Calculated properties

HfZrO4 (Cmmm)
functional: r²SCAN
length of lattice vector a: 6.842 Å
cell length b: 6.858 Å
c lattice constant: 3.232 Å

cadmium mercury sulfide CdHgS2 (P3m1)
functional: GGA-PBEsol
length of lattice vector a: 4.146 Å
c lattice constant: 6.746 Å
mass density: 6.235 g/cm^3
mean nearest-neighbour (NN) spacing: 2.530 Å
shortest interatomic distance d_min: 2.523 Å

Al3NO3 (R-3m)
functional: GGA-PBE
length of lattice vector a: 5.669 Å
c lattice constant: 14.09 Å

CuO (P42/mmc), Cl substituting for O, under +1% of biaxial strain in the (001) plane, 25% Cl
functional: GGA-PBE
length of lattice vector a: 2.988 Å
c lattice constant: 5.665 Å
mean dopant-site bond length (CN = 4): 2.250 Å
relative change in volume per atom: 10.20 %

Cu8Sb3As (P4mm)
functional: GGA-PBEsol
length of lattice vector a: 3.914 Å
c lattice constant: 12.00 Å

intermetallic Ag2CuSn (P21/m), under -1.2% of biaxial strain in the (001) plane (on the ordered crystal's own axes)
functional: GGA-PBE
length of lattice vector a: 4.907 Å
cell length b: 4.604 Å
c lattice constant: 6.312 Å

ruthenium tungsten nitride RuWN2 (P3m1)
functional: DFT-LDA
length of lattice vector a: 2.824 Å
c lattice constant: 6.375 Å
mass density: 11.80 g/cm^3
mean nearest-neighbour (NN) spacing: 1.995 Å
shortest interatomic distance d_min: 1.976 Å

HfNbO4 (P-4m2)
functional: GGA-PBEsol
length of lattice vector a: 3.543 Å
c lattice constant: 5.037 Å
mass density: 8.810 g/cm^3
mean nearest-neighbour (NN) spacing: 2.048 Å
average distance d_avg from Hf to the 4 nearest atoms: 2.058 Å

SnSiGe2 (P-4m2)
functional: r²SCAN
length of lattice vector a: 4.111 Å
c lattice constant: 5.863 Å

SnGeSTe (R3m), In on the Sn site, 1 in 7
functional: GGA-PBE
length of lattice vector a: 4.138 Å
c lattice constant: 21.79 Å
mean dopant-site bond length (CN = 3): 2.831 Å
relative change in volume per atom: -0.059 %

C15 CaIr2 (Fd-3m), Ni substituting for Ir, 1 in 16
functional: GGA-PBEsol
length of lattice vector a: 7.461 Å
mean dopant-site bond length (CN = 6): 2.611 Å
relative change in volume per atom: -0.951 %

rock-salt ScN (Fm-3m), O substituting for N, 1 in 16
functional: GGA-PBE
length of lattice vector a: 4.505 Å
mean dopant-site bond length (CN = 6): 2.291 Å
relative change in volume per atom: -0.296 %

As4P3I3 (Cm)
functional: PBE+D3(BJ)
length of lattice vector a: 15.37 Å
cell length b: 3.785 Å
c lattice constant: 8.750 Å
mass density: 5.053 g/cm^3
mean nearest-neighbour (NN) spacing: 2.559 Å
angle between the a and c axes of the conventional cell: 93.30 °

lanthanum manganese silicide LaMn2Si2 (I4/mmm), As on the Si site, 1 in 10
functional: GGA-PBE
length of lattice vector a: 4.004 Å
c lattice constant: 10.71 Å
mean dopant-site bond length (CN = 4): 2.421 Å
relative change in volume per atom: 0.338 %

hafnium zirconium tantalum sulfide HfZr2TaS8, Sc on the Zr site (site 1 of 2) in a sheet, 1 in 4
functional: GGA-PBEsol
length of lattice vector a: 6.163 Å
cell length b: 7.099 Å
thickness excluding van der Waals radii: 2.953 Å
mean dopant-site bond length (CN = 6): 2.551 Å
relative variation of the area per atom: 1.010 %

indium gallium aluminum antimonide InGa2AlSb4 (P3m1), As on the Sb site (next to 3 Al and 1 Ga), 1 in 16
functional: GGA-PBE
length of lattice vector a: 4.440 Å
c lattice constant: 14.62 Å
mean dopant-site bond length (CN = 4): 2.573 Å
relative change in volume per atom: -1.480 %

quartz (SiO2) (P3221), B on the Si site, 1 in 9
functional: r²SCAN
length of lattice vector a: 4.881 Å
c lattice constant: 5.339 Å
mean dopant-site bond length (CN = 4): 1.462 Å
relative change in volume per atom: -3.625 %

tin carbide SnC (P63mc), Ga on the Sn site (site 2 of 2), 1 in 16
functional: GGA-PBEsol
length of lattice vector a: 3.535 Å
c lattice constant: 11.59 Å
mean dopant-site bond length (CN = 4): 2.076 Å
relative change in volume per atom: -1.394 %

MoSeTe (P-6m2), As on the Se site, under -0.75% of biaxial strain in the (0001) plane, 25% As
functional: rev-vdW-DF2
length of lattice vector a: 3.358 Å
c lattice constant: 13.46 Å
mean dopant-site bond length (CN = 3): 2.565 Å
relative change in volume per atom: -1.415 %

Sn2Ge2Se3Te (Pm)
functional: rev-vdW-DF2
length of lattice vector a: 4.624 Å
cell length b: 4.089 Å
c lattice constant: 11.42 Å
mass density: 5.745 g/cm^3
mean nearest-neighbour (NN) spacing: 2.687 Å
angle between the a and c axes of the conventional cell: 90.12 °

PbSb2O3S3 (Cm)
functional: r²SCAN
length of lattice vector a: 5.887 Å
cell length b: 9.914 Å
c lattice constant: 5.885 Å

tungsten chromium boride WCrB8 (C2/m)
functional: GGA-PBEsol
length of lattice vector a: 7.440 Å
cell length b: 2.904 Å
c lattice constant: 7.406 Å

intermetallic PtCuAl4 (P4/mmm)
functional: GGA-PBEsol
length of lattice vector a: 4.113 Å
c lattice constant: 5.832 Å

CdSiSeTe2 (R3m)
functional: rev-vdW-DF2
length of lattice vector a: 3.836 Å
c lattice constant: 30.84 Å
mass density: 6.016 g/cm^3
mean nearest-neighbour (NN) spacing: 2.783 Å
average interlayer spacing: 10.28 Å

LaP3O9 (C2221)
functional: r²SCAN
length of lattice vector a: 8.666 Å
cell length b: 11.30 Å
c lattice constant: 7.400 Å
expt.: a = 8.648, b = 11.303, c = 7.397 Å (diffraction, on the paper's own axes)

mercury zinc sulfide HgZn3S4 (P-4m2), P on the S site (next to 4 Zn), under +1.2% of biaxial strain in the (001) plane (on the ordered crystal's own axes), 1 in 16
functional: GGA-PBEsol
length of lattice vector a: 3.903 Å
c lattice constant: 10.95 Å
mean dopant-site bond length (CN = 4): 2.311 Å
relative change in volume per atom: 0.396 %

TaNbC2 (P3m1), Ti substituting for Ta (site 1 of 3), 1 in 12
functional: GGA-PBEsol
length of lattice vector a: 3.139 Å
c lattice constant: 15.37 Å
mean dopant-site bond length (CN = 6): 2.198 Å
relative change in volume per atom: -0.349 %

WSSe (Cm)
functional: PBE+D3(BJ)
length of lattice vector a: 12.66 Å
cell length b: 3.218 Å
c lattice constant: 5.570 Å
mass density: 8.743 g/cm^3
mean nearest-neighbour (NN) spacing: 2.447 Å
angle between the a and c axes of the conventional cell: 99.16 °

Fe3Ge2 (P-6m2)
functional: GGA-PBEsol
length of lattice vector a: 3.940 Å
c lattice constant: 4.829 Å

breithauptite (NiSb) (P63/mmc)
functional: GGA-PBEsol
length of lattice vector a: 3.914 Å
c lattice constant: 5.078 Å
expt.: a = 3.94, c = 5.14 Å (NiAs type)

sodium chromium oxide Na2CrO4 (Cmcm)
functional: GGA-PBEsol
length of lattice vector a: 5.855 Å
cell length b: 9.217 Å
c lattice constant: 7.105 Å
mass density: 2.806 g/cm^3
mean nearest-neighbour (NN) spacing: 1.840 Å
average distance d_avg from Cr to the 4 nearest atoms: 1.647 Å
expt.: a = 5.862, b = 9.251, c = 7.145 Å (diffraction, on the paper's own axes), density 2.72 g/cm³

TiSnSi2O8 (Immm)
functional: GGA-PBE
length of lattice vector a: 5.776 Å
cell length b: 6.337 Å
c lattice constant: 6.438 Å